Simulation summary

Formula	Space group	System	Theory	Remark	Calculated least direct gap [eV]	lab value
Ru2Ge3	P-4c2	on the r2SCAN structure	DD-r²SCANH with spin-orbit coupling	-	0.63	band gap = 0.34 eV (high-temperature, thermal gap)
Cs₂ZnSn₃Se₈	P2₁2₁2₁, No. 19	-	HSE06+D3	-	1.96	band gap = 2.12 eV (orthorhombic)
Tl₂TeBr₆	P4/mnc, No. 128	cell and ions relaxed in r2SCAN+rVV10	QSGW with the vertex	-	3.77	optical gap = 2.06 eV (optical)
Na₂Be₄(B₂O₅)(BO₃)₂	P1, No. 1	-	RPBE	-	5.10	-
cotunnite (PbCl₂)	-	cell and ions relaxed in r2SCAN+rVV10	LC-ωPBE	-	9.85	band gap = 4.86 eV (probably a direct gap, at an unstated temperature, from optical spectra, on microcrystals embedded in NaCl)
huntite-type GdFe₃(BO₃)₄	-	-	B3LYP	-	3.65	-
marcasite-type RuSb₂	-	at the r²SCAN equilibrium geometry	r²SCAN0	-	1.66	smallest direct gap = 0.79 eV (orthorhombic marcasite-type, single crystal, along c, infrared reflectivity)
BaZnOS	Cmcm, No. 63	-	DFT-HSE06	-	3.63	-
Pb₂V₂O₅(SeO₃)₂	P1̄, No. 2	-	B3LYP	-	4.22	-
BiPS₄	Ibca, No. 73	-	RPBE	it relaxed far from the starting structure	2.01	-
orthorhombic CaZrO₃	Pnma, No. 62	-	vdW-DF3-opt2	-	4.04	-
orthorhombic I	-	-	vdW-DF2	-	0.98	band gap = 1.3 eV
CdCl2-type NiI2	R-3m	-	HSEsol	-	2.36	NiI2 (P-3m1): band gap = 1.65 eV (film, 1 layer, 5 K, scanning tunnelling spectroscopy)
Ba2Cu3O4Cl2	I4/mmm	-	B3LYP	-	3.04	-
CdSc₂S₄ thiospinel	-	-	PBE0	-	2.65	band gap = 2.3 eV (spinel)
iridarsenite (IrAs₂)	-	-	B3LYP	-	1.69	-